Calculated properties

theta-aluminum oxide [C2/m, No. 12], +1.5% biaxial strain in the (001) plane by PET-OMAD-S (machine-learned potential) → atomic volume 9.6 Å³ per atom [measured: unstrained Al2O3 (C2/m): volume 9.37 Å³/atom (diffraction)]
tetragonal BaPbTi$_{2}$O$_{6}$ [P4/mmm, No. 123], at 5 GPa by PET-OMAD-S (machine-learned potential) → atomic volume 12.0 Å³ per atom
rhombohedral B$_{2}$NP [R3m, No. 160], +1.6% biaxial strain in the (11-20) plane by PET-MAD-S 1.6 (machine-learned potential) → atomic volume 9.0 Å³ per atom
trigonal ordered Cd$_{0.5}$Zn$_{0.5}$Te [P3m1, No. 156] by DFT (PBEsol) → atomic volume 31.0 Å³ per atom
tetragonal In$_{2}$GaP$_{3}$ [I$\bar{4}$m2, No. 119] by DFT (PBEsol) → atomic volume 23.5 Å³ per atom
orthorhombic sulphur [Pbam, No. 55], at 4.5 GPa by DFT (PBEsol) → atomic volume 17.4 Å³ per atom [measured: S (Fddd) at ambient pressure: volume 25.76 Å³/atom (298 K, diffraction)]
orthorhombic Ba$_{2}$ZnBiSb [Ima2, No. 46], +1.2% biaxial strain in the (100) plane by DFT-LDA → atomic volume 34.8 Å³ per atom
monoclinic In$_{3}$GaN$_{3}$As [Pm, No. 6], -1.2% uniaxial strain along [100] by DFT (r2SCAN) → atomic volume 17.1 Å³ per atom
orthorhombic PbSnO$_{2}$ [Cmc2$_{1}$, No. 36] by rVV10 → atomic volume 18.8 Å³ per atom
monoclinic W$_{3}$ReO$_{12}$ [Cm, No. 8], at 5 GPa by DFT (r2SCAN) → atomic volume 13.5 Å³ per atom
tetragonal Al$_{3}$PAs$_{2}$ [I$\bar{4}$m2, No. 119], +3.6% uniaxial strain along [001] by DFT (PBE) → atomic volume 22.9 Å³ per atom
MgAl2ZrO6 [R32], at 3 GPa by DFT (PBE) → atomic volume 9.5 Å³ per atom
Al2S3 [Cc] by DFT (PBEsol) → atomic volume 21.2 Å³ per atom
3R graphite (carbon), +1.5% biaxial strain in the (0001) plane by vdW-DF-cx → atomic volume 8.9 Å³ per atom [measured: unstrained C (R-3m): volume 8.74 Å³/atom (diffraction)]
kyanite (Al$_{2}$SiO$_{5}$), at 1.5 GPa by DFT (r2SCAN) → atomic volume 9.1 Å³ per atom [measured: Al2SiO5 (P-1) at ambient pressure: volume 9.17 Å³/atom (298 K, diffraction)]
cubic ordered CuZnAs$_{0.25}$P$_{0.75}$ [P$\bar{4}$3m, No. 215], +1.5% biaxial strain in the (001) plane by r2SCAN+rVV10 → atomic volume 15.3 Å³ per atom